DFT results

compound & space group & case & method & result & observed \\
\hline
CuCd$_2$GaTe$_4$ & I$\bar{4}$ & (110) slab & DFT-r2SCAN & surface energy σ 0.52 J/m2 & - \\
MnFe$_4$Ga & P$\bar{1}$ & (021) slab & DFT-r2SCAN & surface energy σ 2.04 J/m2 & - \\
TiWP$_2$ & P$\bar{3}$m1 & - & DFT-r2SCAN & cell volume per atom 14.7 Å³/atom & - \\
Li$_2$Fe(CO$_3$)$_2$ & P2$_1$/c & - & DFT-r2SCAN & formation energy per atom -1.71 eV/atom & - \\
La2MoO5 & P4/m & - & r2SCAN+U & D$_{calc}$ 6.14 g/cm^3; decomposition energy ΔE$_d$ (compound minus competing phases) 51 meV atom⁻¹ & - \\
MgTiN2 & R-3m & - & DFT-HSE06 & computed bandgap energy 1.28 eV & - \\
TlBi$_2$F$_7$ & P2$_1$/c & - & DFT-r2SCAN & magnetic moment 0.00 μB/atom & - \\
V$_2$GeC MAX phase & - & (20$\bar{2}$3) slab & DFT-r2SCAN & surface energy σ 2.10 J/m2 & - \\
Y$_3$Ir & Pnma & (010) slab & DFT-r2SCAN & surface energy σ 1.02 J/m2 & - \\
Ca2PbSnTe4 & P4/mmm & - & DFT-r2SCAN & compression modulus 42 GPa & - \\
VO$_2$(B) & - & - & r2SCANh & formation energy per atom -2.70 eV/atom & VO2 (P21/c): formation enthalpy -717.6 kJ/mol (298.15 K) \\
Mn$_2$Al$_{13}$ & P$\bar{1}$ & - & DFT-r2SCAN & cell volume per atom 15.6 Å³/atom & - \\
Zn$_3$P$_2$S$_8$ & P$\bar{4}$n2 & - & DFT-HSE06 & computed bandgap energy 3.56 eV & band gap 3.12 eV (optical) \\
SrLaMnSbO$_6$ & P2$_1$ & - & DFT-r2SCAN & modulus of rigidity (G) 64 GPa; E 167 GPa & - \\
SrGa$_2$O$_4$ & C2 & - & DFT-HSE06 & computed bandgap energy 4.66 eV & SrGa2O4 (phase not stated): optical gap 4.7 eV (optical absorption) \\
Cs3Bi & Fm-3m & (331) surface & DFT-r2SCAN & surface energy σ 0.19 J/m2 & - \\